With hybrid DFT (HSE06), we obtain for the (10-10) surface of Ca3Pd2In3Ge in P-62m (6.6 Å film) (remark: doubtful: it includes the strain energy of another functional's geometry) an E_surf of 0.85 J/m2. With DFT-LDA, we obtain for MgLa₂O₄ (110) in Cmce (t_film = 10.0 Å) (remark: doubtful: it includes the strain energy of another functional's geometry) an E_surf of 1.47 J/m2. Calculations on a Sr substitutional on U (Sr(U)) in UWB₄ in Cmmm (1 out of 4) with SevenNet-l3i5 (machine-learned potential) yield a substitution energy of 1.94 eV. Calculations on Ba₂RaAl₃Si₃H₃ in R3 with SCAN0 yield an E_onset (α = 10 μm⁻¹) of 2.479 eV, an optical reflectance for 589 nm light of 32.53 %, a n(589 nm) of 3.655, a k (589 nm) of 0.000, a n(193 nm) of 1.310 and a k (193 nm) of 2.177. With r2SCAN+rVV10, we obtain for PdZn₃ (111) in Pm3̄m (t_film = 8.8 Å) a computed energy gap of 0.00 eV. Calculations on K₅H₄F (100) in Immm (t_film = 3.9 Å) with r2SCAN+rVV10 yield a computed energy gap of 3.09 eV. Calculations on CaMg₂S₃ (101̄0) in P3̄m1 (t_film = 9.8 Å) with N12 yield an E_vac − E_VBM of 4.12 eV. Measurements on bulk Ti3Se4 (C2/m) find a band gap of 0 eV (metallic, no gap). With DFT (r2SCAN), we obtain for the (110) surface of Ti3Se4 in C2/m (13.3 Å film) a computed energy gap of 0.00 eV. Calculations on Co substituting for Rh in YRuRh2C in Cmmm (1 in 12) with hybrid DFT (HSE06) (remark: doubtful: it includes the strain energy of another functional's geometry) yield a substitution energy of 0.14 eV. With DFT (PBEsol), we obtain for Ba₃SiS₂O₃ in R3m a heat of formation of -2.37 eV per atom. Calculations on K₂OsO₂Cl₄ (101) in I4/mmm (t_film = 21.7 Å) with hybrid DFT (HSE06) yield an EA of 3.82 eV. With DFT (r2SCAN), we obtain for Ge substituting for Al in InAlTe3 in Cc (1 in 6) a cell parameter a of 7.479 Å, a length of lattice vector b of 13.20 Å, a c-axis length of 7.434 Å, a doped-site bond distance d_avg, averaged over the 4 nearest neighbours of 2.759 Å and a per-atom volume change ΔV/V0 of 0.307 %. With r2SCAN+rVV10, we obtain for RbK₃Na₂As₂ (112̄0) in P3m1 (t_film = 13.3 Å) an EA of 2.52 eV. Calculations on RuCoNi₂Al₄ in Pmm2 with DFT (PBEsol) (remark: doubtful: the average over energy may be far from the value at the Fermi level itself, and can even change the other way) yield a DOS near EF (about ±0.4 eV) of 0.467 states/eV per atom. Calculations on Ge substituting for As in a sheet of AsP (25% Ge) with DFT-LDA yield an E_vac − EF of 5.16 eV. In experiments on NaGaO2 (Pna21), the volume is 13.12 Å³/atom (diffraction). Calculations on sodium metagallate (NaGaO₂) in I4̄2d with hybrid DFT (HSE06) yield an atomic volume of 13.1 Å³/atom. Calculations on a 2D sheet of Mo₂S₂SeTe in C2/m (number of layers: 1) with rVV10 (remark: doubtful) yield a mh* (harmonic average over directions) of 0.713 m_0. With DFT-LDA, we obtain for Ga substituting for Ge in Cr3Ge in Pm-3n (12.5% Ga) a DOS near EF (about ±0.4 eV) of 0.721 states/eV per atom. Calculations on BaInP in Pnma with DFT (r2SCAN) yield a DOS near EF (about ±0.4 eV) of 0.166 states/eV per atom. With HSE12, we obtain for Ag3PdZn2Si4 in C2 a computed energy gap of 0.00 eV. With DFT (PBEsol), we obtain for MgCdSe₂ in Cm a heat of formation of -0.89 eV per atom. Calculations on Zr substituting for Y in YPdZn4 in F-43m (1 in 4) with DFT (r2SCAN) yield a cell parameter a of 7.258 Å, a doped-site bond distance d_avg, averaged over the 16 nearest neighbours of 3.017 Å and a per-atom volume change ΔV/V0 of -1.384 %. Calculations on a neutral S vacancy (V(S)) (next to 3 Bi and 3 Pb) in Pb₂Bi₂S₃Po₂ in P3̄m1 (periodic cell with 36 atoms) with DSH yield a computed energy of the lowest unoccupied state relative to the highest occupied state of 0.254 eV. With MACE-MPA-0 (machine-learned potential), we obtain for IrCo₃Ni in R3m a c44 of 91.47 GPa, a ν_VRH of 0.288, a vL (polycrystal) of 5.620 km/s, a transverse acoustic velocity vT in polycrystalline form of 3.068 km/s and a Debye temperature derived from elastic moduli of 445.5 K.